DFT results

formula	space group	system	functional	remark	computed Eg^dir [eV]	experimental value
Ga2AlAsSb2	Imm2	(100) surface, 4.3 Å film	GGA-PBEsol	-	0.769	-
cubic HgTe	F-43m, cubic	(110) facet, 9.4 Å thick layer	HSEsol	-	1.137	bulk HgTe (zincblende, F-43m): band gap = 0.0 eV (298 K, zero-gap, direct)
InGa3P4	P3m1, trigonal	(11-20) facet, 7.9 Å thick layer	HSE06@PBE	-	2.552	-
Rb2CaH4	I4/mmm, tetragonal	(001) facet, 7.3 Å thick layer	HSE06@PBE	-	4.246	-
K4ZnP2	R-3m, rhombohedral	(11-20) facet, 14.1 Å thick layer	GGA-PBE	-	0.464	-
Ta2O5	Pmmn, orthorhombic	(010) facet, 19.5 Å thick layer	GGA-PBEsol	-	1.916	bulk Ta2O5 (Amm2): band gap = 4.0 eV (powder, diffuse reflectance)
PbTe	Fm-3m, cubic	(110) facet, 13.5 Å thick layer	GGA-PBE	-	0.777	bulk PbTe (rocksalt, Fm-3m): smallest direct gap = 0.32 eV (300 K)
Ruddlesden-Popper Ba2ZrS4	-	(100) facet, 9.9 Å thick layer	HSE06@PBE	-	2.545	-
GeSi2	P3m1, trigonal	(11-20) facet, slab thickness 5.8 Å, H-passivated	HSEsol	-	2.125	-
AlBP2	P3m1, trigonal	-	HSE06@PBE	-	2.096	-
CdI2-type MgI2	-	sheet, 1 ML	LDA	-	4.037	-
kawazulite (Bi2Te2Se)	-	sheet, 2L	PBE+D3(BJ)	-	0.551	bulk Bi2Te2Se (R-3m): band gap = 0.29 eV (maximum of Bi2Te3-Bi2Se3 alloy series, near this composition)
InGaAlP3	P3m1, trigonal	-	MS2	-	1.590	-
Ga2SeS	C2/m, monoclinic	sheet, 2L	HSE06@PBE	-	2.559	-
BiSbTe3	C2/m, monoclinic	sheet, 2L	HSE06	-	0.731	-
AgBiSCl2	Cmcm, orthorhombic	(100) facet, 4.0 Å thick layer	PBE0@PBE	-	3.933	-
Sc3AlN4	R-3m, rhombohedral	-	GGA-PBEsol	doubtful: the gap is so narrow that the bands may be crossed or inverted	1.424	-
Ge2SSe	P21/m, monoclinic	sheet, 2L	HSE06@PBE	-	1.821	bulk Ge2SSe (alloy, Pnma): smallest direct gap = 1.38 eV (polarised absorption and photoreflectance)
InGaSeTe	R3m, rhombohedral	sheet, 2L	PBE+D3(BJ)	-	1.090	-
Na2HgO2	-	(110) film, ≈7 Å thick, Hg → Pb substitution at the outermost Hg sites	GGA-PBE	-	1.378	-
CdZnS2	P3m1, trigonal	(11-20) facet, 7.9 Å thick layer	HSE06@PBE	-	3.212	-
Y2ScGaN4	R3m, rhombohedral	(11-20) facet, 6.6 Å thick layer	GGA-PBEsol	-	1.333	-
NaBiS2	Fdd2, orthorhombic	(100) facet, 9.9 Å thick layer	HSE06@PBE	-	1.498	NaBiS2 (alloy, Fm-3m): band gap = 1.4 eV (nanostructure, optical absorption)
GaAl2As3	P3m1, trigonal	-	HSE06@PBE	-	1.913	-
BiSbS3	R3m, rhombohedral	sheet, 2L	LDA	-	0.508	-
ScAlN2	P3m1	(11-20) surface, 10.0 Å film	GGA-PBE	-	2.213	-
wurtzite ZnTe	P63mc	(10-10) surface, 11.3 Å film	HSE06@PBE	-	2.396	ZnTe (P63mc): band gap = 2.3 eV (nanostructure, micro-photoluminescence of single nanowires at room temperature)
YAgTe2	P-421m, tetragonal	(100) facet, 10.4 Å thick layer	HSE06	-	1.219	-
zinc-blende SnC	-	(110) facet, slab thickness 9.0 Å, H-passivated	HSE06@PBE	-	2.503	-
Sc2AlN3	-	(001) film, ≈13 Å thick, Sc → In substitution at the outermost Sc sites	GGA-PBE	-	0.492	-
GeSSe	P3m1, trigonal	sheet, 1 ML	PBE+D3(BJ)	doubtful: the gap is so narrow that the bands may be crossed or inverted	0.718	-
chalcopyrite ZnGeP2	I-42d	(110) surface, 3.9 Å film	HSE06@PBE	-	2.067	bulk ZnGeP2 (chalcopyrite, I-42d): smallest direct gap = 2.37 eV (300 K, A transition, pseudodirect material)